First-principles data

1. monoclinic lanthanum phosphate: optB88-vdW formation energy from the elements -3.2 eV per atom; vs measured: formation enthalpy -1994 kJ/mol (powder, 298 K, oxide melt solution calorimetry)
2. CrPdO₂ delafossite: r²SCAN+D3, Reuss's bound, as under hydrostatic pressure compression modulus 181 GPa
3. O'3-sodium nickel oxide: LDA compression modulus 140 GPa; vs measured: bulk modulus 119.6 GPa (monoclinic Jahn-Teller distorted layered, 290 K, high-pressure neutron powder diffraction)
4. alpha-zinc phosphide (P4₂/nmc): HSE06 Debye temperature TD 362 K; vs measured: Debye temperature 284 K (300 K)
5. bertrandite (Be₄Si₂O₉H₂): HSEsol G_iso 79.1 GPa, isotropic modulus of elasticity E 174 GPa, Poisson's ratio (polycrystalline average) 0.100, second-order elastic constant C11 228 GPa, second-order elastic constant C12 5.0 GPa, second-order elastic constant C13 23.7 GPa
6. MgZn2-type Os₂Sc: r²SCAN, corrected for spin-orbit coupling formation energy from the elements -0.4 eV per atom
7. In₂BP₃O₁₂ (P6₃/m): BEEF-vdW a-axis length 8.294 Å, c 7.914 Å; vs measured: a = 8.17, c = 7.737 Å (293 K, diffraction)
8. δ-CsPbI3 (Pnma): vdW-DF-cx a-axis length 10.399 Å, unit-cell edge length b 4.763 Å, c 17.704 Å; vs measured: a = 10.455, b = 4.801, c = 17.773 Å (powder X-ray diffraction, on the paper's own axes)
9. Ca4LaO(BO3)3 (Cm): optB88-vdW volume 13 Å3/atom; vs measured: volume 13.01 Å³/atom (diffraction)
10. carlinite (thallium(I) sulfide), at the r2SCAN+rVV10 geometry: HISS calculated minimum direct energy gap 1.62 eV; vs measured: band gap 1.12 eV (anti-CdI2-type superstructure, optical absorption)
11. cubic rubidium hexabromostannate, at the r2SCAN+rVV10 geometry: CAM-B3LYP calculated minimum direct energy gap 4.90 eV
12. C14 Laves phase Fe₂Nb: r²SCAN-L m_spin(Nb) 0.20 μB, m_spin(Fe) 2.04 μB
13. InTe (Fm-3m): PBE (remark: without LO-TO splitting) ω_max(Γ) 77 1/cm
14. α-beryllium oxide: revPBE+D3 (remark: of the electrons alone, at long wavelengths) refractive index n 1.76, birefringence Δn 0.0183; vs measured: refractive index 1.72 (hexagonal, at 589 nm), size of the birefringence 0.015 (bromellite, at 589 nm)
15. barium azide (Ba(N₃)₂) (P2₁/m): r²SCANh static dielectric constant 7; vs measured: static permittivity 7.7
16. NaCl-type barium sulfide: vdW-DF3-opt2 a-axis length 6.362 Å; vs measured: a = 6.39 Å (rock salt)
17. orthorhombic PdS2 (Pbca), on the r2SCAN+rVV10 structure: HSE06 calculated minimum direct energy gap 1.73 eV
18. triclinic copper tungstate: PBE+U G_iso 42.3 GPa, isotropic modulus of elasticity E 107 GPa, Poisson's ratio (polycrystalline average) 0.271, second-order elastic constant C11 142 GPa, second-order elastic constant C12 88.9 GPa, second-order elastic constant C13 81.8 GPa
19. orthorhombic yttrium orthoferrite (Pnma): PBEsol+U (remark: on the crystal relaxed again in that, with a U of 3.5 eV on Fe) ion-clamped dielectric constant 6.41
20. NiPS3 (C2/m): PBE+U (remark: in its own antiferromagnetic order) magnetization M 0.0 μB/atom
21. VLaI₅O₁₆ (P2₁/c): PBE+D3 calculated VBM–CBM gap 0.8 eV
22. orthorhombic I (Cmce), on the r2SCAN+rVV10 structure: DD-r²SCANH with spin-orbit coupling calculated VBM–CBM gap 1.4 eV; vs measured: band gap 1.3 eV
23. mercury(II) chloride (HgCl₂) (Pnma), at the r2SCAN+rVV10 geometry: G0W0 from r²SCAN calculated VBM–CBM gap 5.2 eV; vs measured: band gap 4.4 eV
24. orthorhombic terbium manganite: r²SCAN0 a-axis length 5.829 Å, unit-cell edge length b 7.334 Å, c 5.259 Å; vs measured: a = 5.293, b = 5.838, c = 7.402 Å (orthorhombic perovskite, Pbnm setting, on the paper's own axes)
25. spinel zinc ferrite: PBE volume 11 Å3/atom; vs measured: volume 10.74 Å³/atom (diffraction)
26. delta-MoN (P63mc): PBE+D3 formation energy from the elements -0.5 eV per atom; vs measured: MoN (phase not stated): formation enthalpy -17 kcal/mol
27. ZnEuGeS₄ (Fddd): BLYP volume 25 Å3/atom; vs measured: volume 23.04 Å³/atom (296 K, diffraction)
28. lutetium nickel borocarbide (LuNi₂B₂C) (I4/mmm): PBE+D3 G_iso 79.0 GPa, isotropic modulus of elasticity E 210 GPa, Poisson's ratio (polycrystalline average) 0.327, second-order elastic constant C11 292 GPa, second-order elastic constant C12 173 GPa, second-order elastic constant C13 141 GPa; vs measured: C11 293.9 GPa (77 K, ultrasonic phase method), C12 163.4 GPa (77 K, ultrasonic phase method)
29. rhombohedral Bi2Te3 (R-3m): OFR2 a-axis length 4.372 Å, c 31.583 Å; vs measured: a = 4.38, c = 30.45 Å (tetradymite, 298 K)
30. CuNb3O8 (P21/c), on the r2SCAN structure: HISS calculated VBM–CBM gap 2.2 eV; vs measured: band gap 1.27 eV (powder, optical absorption edge)
31. beta-GeS2 (P21/c): BLYP (remark: it relaxed far from the starting structure) volume 61 Å3/atom; vs measured: volume 25.78 Å³/atom (diffraction)
32. chromium aluminum carbide MAX phase (P6₃/mmc): HSE06 m_spin(Cr) 2.20 μB, m_spin(C) 0.20 μB